First-principles data

## HfGeTe in P4/nmm, (001) surface
r2SCAN meta-GGA results
workfunction: 4.7 eV

## Zr4CoBi2 in I4/mcm
r2SCAN+rVV10 results
atomic volume: 23 Å³ per atom

## Zr<sub>2</sub>RhCu in #225
r2SCAN meta-GGA results
magnetic moment: 0.0 μB/atom

## CeCuPN in #129
r2SCAN meta-GGA results
rigidity modulus: 52 GPa
Young's modulus of elasticity: 131 GPa

## ScHf<sub>5</sub>N<sub>5</sub> in #12
r2SCAN+rVV10 results
ΔH<sub>f</sub>: -1.9 eV per atom

## Ba<sub>16</sub>HfSn<sub>7</sub>O<sub>32</sub> in #12
r2SCANh results
atomic volume: 16 Å³ per atom

## TlGeF<sub>5</sub> in #15
derived from HSE06, and from the study of self-trapping (r2SCAN, with the carrier's self-interaction removed), with any spin-orbit correction results
calculated band gap (including any spin-orbit correction) minus the self-trapped hole level depth: 3.05 eV

## Zr<sub>2</sub>O(0001) slab in #149
the study of adsorption in HSE06 (starting from r2SCAN's structures) results
remark: on one of two sides that nearly tie
E<sub>ads</sub>(H) from HSE06: -1.12 eV

## CdZn<sub>7</sub>O<sub>8</sub> in #8
r2SCAN meta-GGA results
ρ<sub>calc</sub>: 5.89 g/cm^3
energy relative to competing phases: 27 meV atom⁻¹
energy of cohesion: 3.69 eV per atom

## La<sub>6</sub>AlSi<sub>2</sub> in #71
r2SCAN meta-GGA results
magnetic moment: 0.0 μB/atom

## chalcopyrite CuGaTe<sub>2</sub>
r2SCAN+rVV10 results
ΔH<sub>f</sub>: -0.3 eV per atom
observed: formation enthalpy = -168.2 kJ/mol, or -0.4358 eV/atom

## wolframite InTaO4 in P2/c
r2SCAN+rVV10 results
ρ<sub>calc</sub>: 8.29 g/cm^3
energy relative to competing phases: -62 meV atom⁻¹
energy of cohesion: 6.38 eV per atom

## BaIrF<sub>6</sub> in #148
r2SCAN meta-GGA results
ρ<sub>calc</sub>: 6.43 g/cm^3
energy relative to competing phases: -118 meV atom⁻¹
energy of cohesion: 4.53 eV per atom

## CsPbBr3 in Pnma, (101) surface
r2SCAN+rVV10 results
valence band maximum below the vacuum level: 6.3 eV
observed: CsPbBr3 (orthorhombic perovskite, Pnma): ionisation energy = 6.53 eV (film, UPS with fitted band onset)

## LaNi<sub>2</sub>SnSb(103) slab in #129, treated as non-magnetic
r2SCAN meta-GGA results
E<sub>surf</sub>: 1.1 J m⁻²

## Sc4Mg3Cu in P4/mmm, (110) surface
GGA-PBEsol results
workfunction: 3.5 eV

## Cu<sub>8</sub>MnAl<sub>15</sub>O<sub>32</sub> in #12
r2SCAN+U results
rigidity modulus: 91 GPa
Young's modulus of elasticity: 238 GPa

## Bi8OsSb3S16Br4 in C2/m
r2SCAN+rVV10 results
ΔH<sub>f</sub>: -0.4 eV per atom

## Hg<sub>2</sub>Ge<sub>2</sub>As<sub>3</sub>P(30-1) slab in #5
r2SCAN+rVV10 results
E<sub>surf</sub>: 0.7 J m⁻²

## Ta<sub>2</sub>Ni<sub>3</sub> in #139
r2SCAN meta-GGA results
max. atomic moment: 0.45 μB
μ_0M_s: 0.18 T
magnitude of the spin polarization at the Fermi level: 4 %
energy by which FM order is favored over the best competing order: 4 meV per magnetic atom

## CsCu3O2 in P-3m1
r2SCAN+rVV10 results
ρ<sub>calc</sub>: 4.88 g/cm^3
energy relative to competing phases: 6 meV atom⁻¹
energy of cohesion: 3.96 eV per atom

## Pd<sub>4</sub>CuGa in #65
r2SCAN meta-GGA results
atomic volume: 14 Å³ per atom

## Ba<sub>2</sub>ZnP<sub>2</sub> in #72
derived from HSE06, and from the study of doping limits (r2SCAN+rVV10, against HSE06's band edges) results
separation of the n-type and p-type Fermi-level pinning energies: 1.32 eV

## AgIn<sub>5</sub>Se<sub>8</sub> in #111
the study of doping limits (r2SCAN+rVV10, against HSE06's band edges) results
n-type doping limit below the conduction band minimum: -0.12 eV
E<sub>F</sub> − E<sub>V</sub> at the p-type doping limit: 0.48 eV